TaAu3Zn2 intermetallic (space group P4/mmm, no. 123) / r2SCAN+SOC / ΔH_f: -0.19 eV/atom
barium calcium oxide (BaCa2O3) (space group Immm, no. 71) / Hartree-Fock+SOC / G_Hill: 55.51 GPa / Young's modulus E in the Hill approximation: 139.0 GPa / isotropic Poisson ratio (VRH): 0.252 / longitudinal wave velocity of the polycrystalline aggregate: 6.236 km s⁻¹ / polycrystalline transverse sound velocity: 3.591 km s⁻¹
titanium molybdenum niobium carbide (TiMo2NbC2) (space group Pm, no. 6) / DFT (r2SCAN) / V/N: 12.9 Å3/atom
W4Al3 (space group I4/mmm) / PET-OMat-S (machine-learned potential) / elastic stiffness constant C44: 113.8 GPa / isotropic Poisson ratio (VRH): 0.299 / longitudinal wave velocity of the polycrystalline aggregate: 5.056 km s⁻¹ / polycrystalline transverse sound velocity: 2.709 km s⁻¹ / Debye temperature from elastic constants: 359.8 K
P (space group Amm2, no. 38), +1% biaxial strain in the (001) plane / r2SCAN+D3(BJ) / V/N: 21.4 Å3/atom [measured: unstrained P (Cmce): volume 19.03 Å³/atom (293 K, diffraction)]
Sc2RuNi intermetallic (space group Fm-3m, no. 225) / DFT-PBEsol / elastic stiffness constant C44: 61.97 GPa / directionally averaged bare plasma frequency: 4.221 eV / product of resistivity and electron mean free path, averaged over directions: 14.77 10⁻¹⁶ Ω m² / isotropic Poisson ratio (VRH): 0.312 / longitudinal wave velocity of the polycrystalline aggregate: 5.742 km s⁻¹ / polycrystalline transverse sound velocity: 3.002 km s⁻¹
Ga4In2PSb5 (space group P3m1) / MACE-MPA-0 (machine-learned potential) / G_Hill: 21.97 GPa / Young's modulus E in the Hill approximation: 56.97 GPa / elastic stiffness constant C11: 80.30 GPa / elastic stiffness constant C12: 30.63 GPa / elastic stiffness constant C13: 26.19 GPa / elastic stiffness constant C33: 93.98 GPa
manganese palladium oxide (MnPd2O6) (space group P-31m, no. 162) / hybrid DFT (HSE06) / net magnetic moment μ: 0.33 μB per atom
AgNiP (space group I4/mmm) / MVS / density of states N(E) averaged over approximately E_F ± 0.2 eV: 0.643 states/eV per atom
BaNa2Y intermetallic (space group P4/mmm, no. 123), on the lattice of BaCa2Y / DFT-PBEsol / density of states N(E) averaged over approximately E_F ± 0.2 eV: 1.698 states/eV per atom / average Fermi velocity: 2.329 10⁵ m/s / directionally averaged bare plasma frequency: 3.013 eV / intraband plasma energy for polarisation parallel to the basal plane: 3.133 eV / Drude plasma frequency for light polarized along c: 2.756 eV / product of resistivity and electron mean free path, averaged over directions: 16.10 10⁻¹⁶ Ω m²
LiC2HO2 (space group P-1, no. 2), -1.5% uniaxial strain along [100] / HISS / theoretical lowest direct bandgap: 5.175 eV
half-Heusler ScPtBi / DFT (r2SCAN) / V/N: 22.8 Å3/atom